compound	space group	system	theory	remark	result	experimental value
Au₇Zn	Fm-3m, no. 225	silver atom occupying a zinc lattice site, 1 of 4 replaced	r2SCAN	-	a-axis lattice constant 8.203 Å; average bond length at the dopant site (12 nearest neighbors) 2.935 Å; change in average atomic volume 0.589 %	-
LiSb₃O₈	P2₁/c, no. 14	-	r2SCAN	-	a-axis lattice constant 5.623 Å; b-axis length 4.725 Å; c lattice constant 10.29 Å	a = 5.602 Å (powder, X-ray diffraction, on the paper's own axes)
Hg₃ZnTe₄	Amm2, no. 38	aluminum atom occupying a mercury lattice site (site 1 of 2), 1 of 12 replaced	r2SCAN	-	a-axis lattice constant 4.549 Å; b-axis length 9.111 Å; c lattice constant 12.97 Å; average bond length at the dopant site (4 nearest neighbors) 2.656 Å; change in average atomic volume -0.226 %	-
γ-Nb4N3	I4/mmm	Ta substituting for Nb (5-fold site), 1 in 20	r2SCAN	-	a-axis lattice constant 4.393 Å; c lattice constant 8.621 Å; average bond length at the dopant site (5 nearest neighbors) 2.179 Å; change in average atomic volume -0.059 %	-
AgCu	R-3m	-	r2SCAN	-	a-axis lattice constant 2.777 Å; c lattice constant 13.10 Å; ρ_calc 9.761 g/cm3; ⟨d_NN⟩ 2.708 Å; smallest interatomic separation 2.708 Å	AgCu (amorphous): density = 9.75 g/cm³ (metallic glass)
CeAgPb	P6₃mc, no. 186	antimony atom occupying a lead lattice site, 1 of 12 replaced	PBEsol	-	a-axis lattice constant 4.847 Å; c lattice constant 7.398 Å; average bond length at the dopant site (10 nearest neighbors) 3.189 Å; change in average atomic volume -0.245 %	-
Sc2IrCu	Fm-3m	-	r2SCAN	-	a-axis lattice constant 6.443 Å	-
NbSn2S6	-	sheet	r2SCAN	-	a-axis lattice constant 6.365 Å; vertical distance between the top and bottom atoms 2.850 Å	-
Ga₂Al₃Sb₅	I-4m2, no. 119	-	HSE06	-	a-axis lattice constant 4.358 Å; c lattice constant 30.73 Å; ρ_calc 4.717 g/cm3; ⟨d_NN⟩ 2.666 Å; smallest interatomic separation 2.661 Å	-
Rh₂ZnIn₅	P4₂/m, no. 84	-	r2SCAN	-	a-axis lattice constant 6.903 Å; c lattice constant 7.204 Å; ρ_calc 8.179 g/cm3; ⟨d_NN⟩ 2.613 Å; smallest interatomic separation 2.591 Å	-
MgAg₈In₂	C2/m, no. 12	-	r2SCAN	-	a-axis lattice constant 15.12 Å; b-axis length 4.120 Å; c lattice constant 6.710 Å; ρ_calc 9.246 g/cm3; ⟨d_NN⟩ 2.886 Å; angle between the a and c axes of the conventional cell 106.3 °	-
ZrPt2Ag	I4/mmm	Cu substituting for Pt, 1 in 16	r2SCAN	-	a-axis lattice constant 4.094 Å; c lattice constant 7.986 Å; average bond length at the dopant site (12 nearest neighbors) 2.854 Å; change in average atomic volume -0.370 %	-
V₂WMoSi₈	P2/m, no. 10	bismuth atom occupying a silicon lattice site (next to 1 Mo, 5 Si, 2 V and 2 W), 1 of 16 replaced	r2SCAN	-	a-axis lattice constant 6.402 Å; b-axis length 3.218 Å; c lattice constant 8.523 Å; average bond length at the dopant site (10 nearest neighbors) 2.745 Å; change in average atomic volume 4.331 %	-
CsCuSe	Cmcm	-	HSE06	-	a-axis lattice constant 5.521 Å; b-axis length 15.61 Å; c lattice constant 5.268 Å; ρ_calc 4.030 g/cm3; ⟨d_NN⟩ 2.743 Å; smallest interatomic separation 2.280 Å	-
Ga₄TeS₃	P3m1, no. 156	arsenic atom occupying a tellurium lattice site, 1 of 4 replaced	r²SCAN+D3(BJ)	-	a-axis lattice constant 3.655 Å; c lattice constant 15.99 Å; average bond length at the dopant site (3 nearest neighbors) 2.412 Å; change in average atomic volume -2.232 %	-
Ti₂PBi	P6₃/mmc, no. 194	tellurium atom occupying a phosphorus lattice site, 1 of 8 replaced	r2SCAN	-	a-axis lattice constant 3.721 Å; c lattice constant 12.84 Å; average bond length at the dopant site (6 nearest neighbors) 2.699 Å; change in average atomic volume 2.382 %	-
wolframite-type GaTaO₄	P2/c, no. 13	calcium atom occupying a gallium lattice site, 1 of 4 replaced	r2SCAN	-	a-axis lattice constant 4.690 Å; b-axis length 5.655 Å; c lattice constant 5.067 Å; average bond length at the dopant site (6 nearest neighbors) 2.248 Å; change in average atomic volume 5.636 %	-
Cs₂PuO₂Cl₄	C2/m, no. 12	nitrogen atom occupying an oxygen lattice site, doped with 12.5% nitrogen	PBEsol	-	a-axis lattice constant 12.24 Å; b-axis length 7.379 Å; c lattice constant 5.980 Å; d_avg (doped site to nearest atom) 1.711 Å; change in average atomic volume -0.133 %	-
Si₆CSn₄Ge	P1, no. 1	-	r2SCAN	-	a-axis lattice constant 5.636 Å; b-axis length 6.892 Å; c lattice constant 8.016 Å	-
SrCaAu₂Sn₂	P-3m1, no. 164	europium atom occupying a strontium lattice site, 1 of 6 replaced	PBEsol	-	a-axis lattice constant 4.774 Å; c lattice constant 7.442 Å; average bond length at the dopant site (14 nearest neighbors) 3.500 Å; change in average atomic volume -0.747 %	-
Ta₂W₂Mo	R-3m, no. 166	-	r2SCAN	-	a-axis lattice constant 4.549 Å; c lattice constant 13.83 Å; ρ_calc 16.59 g/cm3; ⟨d_NN⟩ 2.759 Å; smallest interatomic separation 2.741 Å	-
beta-CaB₂H₈	P4₂/m, no. 84	-	HSE06	-	a-axis lattice constant 6.868 Å; c lattice constant 4.359 Å	a = 6.88, c = 4.32 Å (powder, synchrotron X-ray diffraction)
Hf3NbN4	R-3m	-	r2SCAN	-	a-axis lattice constant 3.180 Å; c lattice constant 31.21 Å	-
alpha-W	-	substitutional lithium impurity, 1 of 32 replaced	r2SCAN	-	a-axis lattice constant 3.162 Å; average bond length at the dopant site (8 nearest neighbors) 2.748 Å; change in average atomic volume -0.591 %	-
AgCrP₂S₆	P2/c, no. 13	-	r²SCAN+rVV10	not the ground state	a-axis lattice constant 6.778 Å; b-axis length 10.57 Å; c lattice constant 5.919 Å	a = 6.745, b = 10.632 Å (powder, X-ray diffraction, on the paper's own axes)
HfGeO₄	P-42₁m, no. 113	antimony atom occupying a germanium lattice site, 1 of 4 replaced	r2SCAN	-	a-axis lattice constant 4.685 Å; c lattice constant 6.243 Å; average bond length at the dopant site (6 nearest neighbors) 2.091 Å; change in average atomic volume 4.732 %	-
HfTa3V4C8	Pm	-	r2SCAN	-	a-axis lattice constant 5.343 Å; b-axis length 3.075 Å; c lattice constant 10.12 Å	-
SrMgCu2	P63/mmc	-	r2SCAN	-	a-axis lattice constant 4.466 Å; c lattice constant 10.63 Å	-
NiAs-type SnCu	P6₃/mmc, no. 194	palladium atom occupying a tin lattice site, doped with 12.5% palladium	r2SCAN	-	a-axis lattice constant 4.104 Å; c lattice constant 4.990 Å; average bond length at the dopant site (6 nearest neighbors) 2.662 Å; change in average atomic volume -2.629 %	-
3R β-CuCNS	R3m, no. 160	-	r2SCAN	-	a-axis lattice constant 3.786 Å; c lattice constant 16.38 Å	a = 3.856, c = 16.453 Å (β, 3R, single crystal, X-ray diffraction)
CuInSn	P4/nmm	-	r2SCAN	-	a-axis lattice constant 4.487 Å; c lattice constant 6.393 Å; ρ_calc 7.664 g/cm3; ⟨d_NN⟩ 2.752 Å; smallest interatomic separation 2.746 Å	-
Hf₂Co₄Ga₃	C2/m, no. 12	-	r2SCAN	-	a-axis lattice constant 7.473 Å; b-axis length 4.326 Å; c lattice constant 7.815 Å; ρ_calc 10.61 g/cm3; ⟨d_NN⟩ 2.464 Å; angle between the a and c axes of the conventional cell 96.69 °	-